Calculated properties

HSE gives NaPtPS2O2 (space group Ima2, No. 46) (remark: doubtful: it includes the strain energy of another functional's geometry) an enthalpy of mixing ΔH_mix from the I4/mcm end members NaPtPS4 and NaPtPO4 of 17.48 meV/atom.
MS-PBEl gives ordered CaS0.5Se0.5 (space group R-3m, No. 166) a cell volume per atom of 25.5 Å³/atom.
optB88-vdW gives CuGeBi (space group F-43m, No. 216) a calculated E_gap of 0.00 eV.
GGA-PBEsol predicts that Cs2AgNbSe4 (space group Fddd) has a static k value of 7.7.
r²SCAN gives Ti3Pt2NiGa3 (space group P-62m) an enthalpy of formation of -0.81 eV atom⁻¹.
r²SCAN predicts that MgHfNi2 (space group Immm) has a density of states within about 0.4 eV of the Fermi energy of 0.653 states/eV per atom and a highest zone-center phonon frequency of the computed cell of 305.7 cm-1.
As measured, YAu (Pm-3m) has a volume of 22.54 Å³/atom (diffraction). PET-OMat-S (machine-learned potential) gives the Y-Au compound YAu (space group Cmcm, No. 63) a cell volume per atom of 24.0 Å³/atom.
MACE-MPA-0 (machine-learned potential) gives In2Ga2BSb5 (space group I-4m2) an enthalpy of formation of 0.06 eV atom⁻¹.
r²SCAN predicts that the barium gold arsenide BaAuAs (space group P-6m2, No. 187) has a D_calc of 8.208 g/cm^3, an average distance from each atom to its closest neighbor of 2.917 Å, a unit-cell edge length a of 4.549 Å, a c-axis lattice parameter of 4.619 Å and an average of the 3 shortest interatomic distances from the Au site of 2.627 Å.
PET-OMat-S+D3(BJ) (machine-learned potential) gives KNaPb2Br6 (space group R3) (+0.8% uniaxial strain along [1-100]) a cell volume per atom of 35.4 Å³/atom.
r²SCAN predicts that the sodium hafnium tungsten oxide Na2HfWO6 (space group R-3, No. 148) has a calculated Eg (direct) of 2.930 eV.
r²SCAN gives Y2MnV3Al4C2 (space group Fmmm, No. 69) (remark: not the ground state) a total magnetic moment per atom of 0.33 Bohr magnetons per atom.
r²SCAN+rVV10 gives W2Nb3C5 (space group P-6m2) a cell volume per atom of 11.0 Å³/atom.
rSCAN gives the vanadium cobalt germanide VCoGe (space group P6_3/mmc, No. 194) (-2.4% biaxial strain in the (0001) plane) a calculated E_gap of 0.00 eV.
HSE predicts that the manganese osmium silicide Mn2OsSi (space group F-43m, No. 216) (remark: not the ground state) has a second-order elastic constant C44 of 116.3 GPa, a largest local spin magnetic moment μ_spin of 4.168 μ_B, a Hill-averaged Poisson ratio of 0.349, an isotropic aggregate VP of 5.252 km/s, a vt (polycrystal) of 2.526 km/s and a Debye temperature from elastic constants of 353.0 K.
LDA gives ordered Hg0.25Zn0.75Te (space group Amm2, No. 38) (remark: without LO-TO splitting) a highest-frequency Γ mode without LO–TO splitting of 189 cm-1.